Calculated properties

## SnLa₂Sb (Cmcm, No. 63)
PBEsol results
volume: 32 Å³/atom

## SnAgSr (Pnma, No. 62), neutral Sr vacancy, μ_Sr at the Sr-rich limit
r2SCAN results
formation energy: 3.1 eV

## ReLa₂O₅ (I4/m, No. 87)
HSE06 with spin-orbit coupling where it matters, at 300 K results
density-of-states mass of the electrons in HSE06: 2.92 mₑ

## Sn₂Sr₅As₆ (Pbam, No. 55)
r2SCAN results
net magnetic moment: 0.0 μB/atom

## NbTi₂Si (P4₂/n, No. 86)
r2SCAN results
volume: 16 Å³/atom

## TaInMg₂O₆ (R3, No. 146)
r2SCAN results
density: 6.53 g/cm³
energy above competing phases: 21 meV/atom
cohesive energy: 5.85 eV/atom

## InGa7Sb8 (F-43m)
HSE06 results
calculated band gap: 0.6 eV

## SnCa₆O₈ (Fm3̄m, No. 225)
r2SCANh results
calculated least direct gap: 4.76 eV
density: 3.77 g/cm³
energy above competing phases: 13 meV/atom

## AsPO4 (Pnma)
r2SCAN+D4 results
calculated band gap: 5.5 eV

## BiTlTe₂ (R3̄m, No. 166), neutral Tl vacancy
r2SCAN+rVV10 results
change of the net moment by a vacancy: 0.00 μB

## SrCu4Sn2 (I4/mcm), (110) surface
r2SCAN results
work function: 2.6 eV

## VCaSiO₅ (P2₁/c, No. 14)
r2SCAN+U results
bulk modulus: 130 GPa

## AlZnAsS (Pmn2₁, No. 31), (010) slab
r2SCAN+rVV10 results
surface energy: 0.6 J/m2

## CaTa2O6 (Pm-3)
HSE06 results
calculated least direct gap: 3.99 eV
calculated band gap with spin-orbit coupling: 3.86 eV
density: 7.03 g/cm³
energy above competing phases: 82 meV/atom
expt.: CaTa2O6 (phase not stated): band gap = 4.0 eV

## spinel Cr₂CdO₄
r2SCAN results
bulk modulus: 186 GPa

## Na₂Si₂O₅ (Pbcn, No. 60)
r2SCAN results
hole self-trapping energy: 1.11 eV
depth of the self-trapped hole's level: 2.87 eV
depth of the level of a hole self-trapped on O: 2.87 eV

## Mo₅B₆ (Cmmm, No. 65)
r2SCAN results
bulk modulus: 324 GPa

## Rb2PdSe2 (Immm)
HSE06 results
calculated least direct gap: 2.48 eV
calculated band gap with spin-orbit coupling: 1.79 eV

## Sn₇FeZn₈Ag₁₆Te₈S₂₄ (Cm, No. 8), (110) slab
r2SCAN+rVV10 results
surface energy: 0.6 J/m2

## orthorhombic Zr₃N₄
derived from HSE06, and from the study of doping limits (r2SCAN, against HSE06's band edges) results
span between the two doping limits: 1.49 eV

## Ti₅Y₃N₈ (R3̄m, No. 166), (011̄2) slab
r2SCAN results
surface energy: 1.1 J/m2

## UB₄ (P4/mbm, No. 127)
r2SCAN results
bulk modulus: 184 GPa
expt.: bulk modulus = 194.2 GPa (polycrystal, resonant ultrasound)

## ordered ZnSn₀.₅Si₀.₅P₂ (I4̄, No. 82)
r2SCAN+rVV10 results
density: 4.06 g/cm³
energy above competing phases: 8 meV/atom
cohesive energy: 3.55 eV/atom

## MgCl₂ (Im3̄m, No. 229)
HSE06 results
calculated least direct gap: 3.60 eV
expt.: MgCl2 (R-3m): band gap = 9.2 eV

## Ba₅Nb₂O₁₁ (C2/c, No. 15)
r2SCAN+rVV10 results
formation energy: -3.0 eV/atom

## Ga₂MgTe₄ (I4̄, No. 82)
the study of doping limits (r2SCAN+rVV10, against HSE06's band edges) results
n-type doping limit below the conduction-band bottom: 0.67 eV
p-type doping limit above the valence-band top: 0.70 eV
lower doping limit: 0.67 eV

## Al₂Ir₃Ta (P3̄m1, No. 164)
r2SCAN results
net magnetic moment: 0.3 μB/atom

## HfIn₃₁Te₁₆S₃₂ (P1, No. 1)
r2SCAN+rVV10 results
formation energy: -0.6 eV/atom

## antiperovskite Ti3InC (Pm-3m)
r2SCAN results
formation energy: -0.6 eV/atom

## Pd₃Cs₂Se₄ (Fmmm, No. 69), neutral Se vacancy
r2SCAN results
change of the net moment by a vacancy: 0.00 μB

## CaCd2Te3 (Cc)
r2SCAN+rVV10 results
density: 4.78 g/cm³
energy above competing phases: 133 meV/atom
cohesive energy: 2.90 eV/atom

## Pb4Zr3TiO12 (I4mm)
r2SCAN results
volume: 14 Å³/atom